We ran r²SCAN+SOC on the Ti-Ru-Ag compound Ti4RuAg [P4/mmm, no. 123] and found that its mean atomic volume is 16.2 A^3/atom.
We ran r²SCAN on BaTiN2 [I-42d] and found that its mean atomic volume is 17.1 A^3/atom.
We ran PET-OMAD-S (machine-learned potential) on IrCuZn4Si2 [P-6m2] and found that its mean atomic volume is 14.2 A^3/atom.
When BaWO4 [I41/amd] is calculated with GGA-PBEsol, the mean atomic volume is 19.0 A^3/atom.
When Ni3Sb [Pm-3m] is calculated with r²SCAN, the mean atomic volume is 12.6 A^3/atom. Experimentally, Ni3Sb (Pmmn) has a volume of 13.02 Å³/atom (diffraction).
When the Ta-Pd compound Ta3Pd [Pm-3n, no. 223] is calculated with HSE, the mean atomic volume is 17.2 A^3/atom.
We ran PET-OMat-S (machine-learned potential) on niobium zinc carbide (Nb2ZnC) [P63/mmc, no. 194] (+1% biaxial strain in the (10-10) plane) and found that its mean atomic volume is 15.0 A^3/atom.
We ran GGA-PBEsol on the Ta-V-Mo compound Ta3VMo2 [P4/mmm, no. 123] and found that its mean atomic volume is 16.0 A^3/atom.
When cesium tetrafluoroaurate (CsAuF4) [Immm, no. 71] is calculated with BEEF-vdW, the mean atomic volume is 21.7 A^3/atom.
When trititanium aluminide (Ti3Al) [Fmmm, no. 69] is calculated with MACE-MPA-0 (machine-learned potential), the mean atomic volume is 16.7 A^3/atom. Experiment gives Ti3Al (P63/mmc) a volume of 16.72 Å³/atom (300 K, diffraction).
When TaGa2AsO8 [Cmmm, no. 65] (-2.4% biaxial strain in the (010) plane) is calculated with HSE, the mean atomic volume is 9.8 A^3/atom.
When lanthanum ruthenium germanide (LaRuGe3) [I4mm, no. 107] is calculated with GGA-PBEsol, the mean atomic volume is 19.5 A^3/atom.
We ran LDA on HfS [I41md] and found that its mean atomic volume is 16.3 A^3/atom.
We ran LDA on stannite Cu2CdSnS4 [I-42m] and found that its mean atomic volume is 20.2 A^3/atom.
When Sn3GeSi [R3m, no. 160] is calculated with HSEsol, the mean atomic volume is 28.5 A^3/atom.
We ran BLYP on PbLaSbO6 [P312, no. 149] and found that its mean atomic volume is 15.9 A^3/atom.
When the Hf-Au compound HfAu2 [P6/mmm, no. 191] is calculated with GGA-PBEsol, the mean atomic volume is 18.0 A^3/atom.
We ran HSE12s on SnGe3S2Se2 [R3m, no. 160] (at 6 GPa) and found that its mean atomic volume is 20.5 A^3/atom.
We ran GGA-PBEsol on MoN [P63/mmc] (+0.5% uniaxial strain along [0001]) and found that its mean atomic volume is 9.8 A^3/atom. Experiment gives unstrained MoN (P63mc) a volume of 10.01 Å³/atom (diffraction).
We ran GAM on KAgC2N2 [C2/m] and found that its mean atomic volume is 24.7 A^3/atom. In the lab, KAgC2N2 (P-31c) shows a volume of 23.02 Å³/atom (diffraction).
When Cd2SeS [P-4m2] (3 + 3 superlattice) is calculated with Stillinger-Weber (force field), the mean atomic volume is 26.2 A^3/atom.
We ran r²SCAN+SOC on W4La2SiGe3C2 [I4mm, no. 107] and found that its mean atomic volume is 16.8 A^3/atom.
We ran r²SCAN+D3(BJ) on mercury gallium bromide (HgGaBr4) [P-1, no. 2] (at 4.5 GPa) and found that its mean atomic volume is 26.0 A^3/atom.
We ran BEEF-vdW on La4AsTe3 [Cmmm, no. 65] and found that its mean atomic volume is 33.6 A^3/atom.
When ScRh3 [Pm-3m] is calculated with sX-LDA, the mean atomic volume is 14.3 A^3/atom. As measured, it has a volume of 14.81 Å³/atom (diffraction).
We ran BLYP on the Nb-Mo-Zn compound Nb2MoZn [P4/mmm, no. 123] and found that its mean atomic volume is 17.4 A^3/atom.
We ran GGA-PBEsol on RbO [Immm] and found that its mean atomic volume is 21.7 A^3/atom.
We ran GGA-PBEsol on the Mg-La-Pd-Al compound MgLaPd2Al [I-4m2, no. 119] and found that its mean atomic volume is 20.1 A^3/atom.
We ran PET-MAD-S 1.6 (machine-learned potential) on omega-phase titanium and found that its mean atomic volume is 17.1 A^3/atom. In the lab, Ti (P63/mmc) shows a volume of 17.66 Å³/atom (diffraction).
When B2NP [R3m, no. 160] (+1.5% biaxial strain in the (10-10) plane) is calculated with SevenNet-l3i5 (machine-learned potential), the mean atomic volume is 8.2 A^3/atom.
When monoclinic gallium oxide (-4.5% biaxial strain in the (001) plane) is calculated with GGA-PBEsol, the mean atomic volume is 10.0 A^3/atom. In experiments on unstrained Ga2O3 (C2/m), the volume is 10.44 Å³/atom (273 K, diffraction).
When In2GeSTe2 [P3m1, no. 156] is calculated with GGA-PBEsol, the mean atomic volume is 25.6 A^3/atom.